formula; symmetry; system; experimental value; functional; remark; result
Ag2AlGaSTe3; P1; -; -; PET-OMAD-S (machine-learned potential); -; "transverse elastic wave velocity in the polycrystal 1.794 km/s; θ_D from elastic constants 198.9 K"
In2Ga2Al3N7; R3m; neutral N monovacancy (V_N) (site 4 of 7), 42-atom simulation cell; -; DFT-HSE06; -; "computed largest gap near E_F 2.010 eV; computed highest occupied to lowest unoccupied eigenvalue gap 0.000 eV"
ScBi4SbTe9; Cm; sheet, 1 layer; -; HSE06+D3(BJ); -; computed electronic band gap 1.48 eV
In2AlGa3N6; Pm; -; -; DFT-HSE06; -; "mean Ga–neighbor distance (4 nearest neighbors) 1.967 Å; mean Al–neighbor distance (4 nearest neighbors) 1.908 Å"
CsRu2As2; I4/mmm; -; -; DFT-r2SCAN; -; "elastic stiffness c33 52.43 GPa; elastic stiffness c44 22.92 GPa; ν (Hill average) 0.251; longitudinal sound speed in the polycrystalline material 3.422 km/s; transverse elastic wave velocity in the polycrystal 1.974 km/s; θ_D from elastic constants 224.9 K"
Ca4N2BrI (11-20) surface; R-3m; slab thickness = 5.6 Å; -; HISS+SOC; -; electron affinity (EA) 2.08 eV
HfZrTaS6; -; Br atom occupying a S lattice site (Br_S) (next to 1 Hf and 2 Zr) in a sheet, 1-in-18 replacement; -; DFT-HSE06; doubtful: the cells may differ in a second way, such as a distortion that only some of them made, so their differences needn't come from the stated change; vacuum work function 5.14 eV
HfPd2In; -; (110)-oriented film, thickness ≈ 10 Å, Al substituted for the outermost In; -; DFT-r2SCAN; -; electronic density of states near the Fermi level (within about 0.2 eV) 0.522 states/eV per atom
Ca3Zn2Cd2; Immm; -; -; DFT-r2SCAN; -; mean atomic volume 26.2 Å3/atom
Ga3AlAs3Sb; R3m; -; -; DFT-r2SCAN; -; computed E_g^dir 0.287 eV
Y3Te2S2; C2/m; (001) surface, 14.4 Å film; -; DFT-r2SCAN; -; electronic density of states near the Fermi level (within about 0.2 eV) 0.264 states/eV per atom
Cs2NaCoF6; R-3m; Sr atom occupying a Na lattice site (Sr_Na), 1-in-4 replacement; -; DFT-r2SCAN; -; "total spin moment m_s of the cell 15 Bohr magnetons; largest single-site spin moment (m_max) 3.188 Bohr magnetons"
MnPtAl; P63/mmc; (11-20) surface, 8.6 Å film; -; BEEF-vdW; doubtful: it includes the strain energy of another functional's geometry; surface energy 1.62 J/m²
Pb7S5Se2; P-1; Bi atom occupying a Pb lattice site (Bi_Pb) (site 1 of 4), 1-in-14 replacement; -; DFT-r2SCAN; -; "cell parameter a 4.259 Å; unit-cell parameter b 9.514 Å; c-axis lattice parameter 10.46 Å; doped-site bond distance d_avg, averaged over the 6 nearest neighbours 2.908 Å; change in cell volume per atom -0.182 %"
Zn3Mo2O9; P2_1/m; -; -; sX-LDA; -; "computed largest gap near E_F 4.608 eV; computed highest occupied to lowest unoccupied eigenvalue gap 4.608 eV"
IrPdCuGa; F-43m; -; -; DFT-HSE06; -; "electronic density of states near the Fermi level (within about 0.2 eV) 0.252 states/eV per atom; average Fermi velocity 7.611 10⁵ m/s"
Ta2Si; Pnma; (100) surface, 13.4 Å film; -; DFT-PBEsol; -; electronic density of states near the Fermi level (within about 0.2 eV) 0.598 states/eV per atom
AgSbO2; P21/m; -; -; DFT-PBEsol; -; mean Ag–neighbor distance (4 nearest neighbors) 2.386 Å
YScGa (100) surface; Pnma; slab thickness = 7.6 Å; -; r2SCAN+SOC; -; ionization potential (IP) 3.87 eV
BaMgS2O8; R-3; -; -; DFT-PBEsol; -; effective mass of electrons 0.49 m_0
ordered MoSi0.5Ge1.5; Cm; neutral Mo monovacancy (V_Mo) (next to 8 Ge and 2 Si), 36-atom simulation cell; -; DFT-PBEsol; -; electronic density of states near the Fermi level (within about 0.4 eV) 0.201 states/eV per atom
Ca2Ta2O7 (calcium pyrotantalate); C2/m; (110) surface plane, slab thickness = 16.3 Å; -; DFT-HSE06; -; ionization potential (IP) 7.59 eV
TiCu3Al2 (10-10) surface; P6_3/mmc; slab thickness = 7.1 Å; -; SG4; -; electronic density of states near the Fermi level (within about 0.2 eV) 0.687 states/eV per atom
BaCoAuP; P4/nmm; -; -; DFT-PBEsol; -; "electronic density of states near the Fermi level (within about 0.2 eV) 0.671 states/eV per atom; spin polarization around the Fermi energy 17.28 %; largest single-site spin moment (m_max) 0.380 Bohr magnetons; Voigt–Reuss–Hill shear modulus 33.61 GPa; VRH Young's modulus 88.11 GPa; elastic stiffness c11 142.2 GPa"
KO3Br; R3m; -; volume 16.95 Å³/atom (diffraction); DFT-r2SCAN; -; mean atomic volume 16.8 Å3/atom
BaCaSi; Pnma; -; -; DFT-PBEsol; -; mean atomic volume 31.7 Å3/atom
Ba2NiGe (11-20) surface; R3m; slab thickness = 8.5 Å; -; rev-vdW-DF2; -; electronic density of states near the Fermi level (within about 0.2 eV) 1.060 states/eV per atom
Sc2InAl2N5; Imm2; neutral antisite In on the Al sublattice (In_Al) (site 1 of 2), 50-atom simulation cell; -; DD-r2SCANH+SOC; -; "computed largest gap near E_F 2.876 eV; computed highest occupied to lowest unoccupied eigenvalue gap 2.876 eV"
W2SnS4Se2; P1; As atom occupying a S lattice site (As_S) (site 4 of 4), 1-in-16 replacement; -; r2SCAN+rVV10; doubtful: the result may have an error that comes from the set-up or the analysis; doped-site bond distance d_avg, averaged over the 3 nearest neighbours 2.538 Å
B-type yttrium oxide; -; Si atom occupying an O lattice site (Si_O) (site 3 of 5), 1-in-27 replacement; -; MACE-MPA-0 (machine-learned potential); -; ΔE_sub 9.68 eV
VCdI4; -; neutral vanadium monovacancy (v_V) in a sheet, relative to the pure elements, supercell of 36 atoms; -; DFT-PBEsol; -; defect formation energy 0.44 eV
SrPd2In; P6_3/mmc; neutral interstitial Ar atom (Ar_i), 32-atom simulation cell; -; r2SCAN+SOC; -; electronic density of states near the Fermi level (within about 0.4 eV) 0.427 states/eV per atom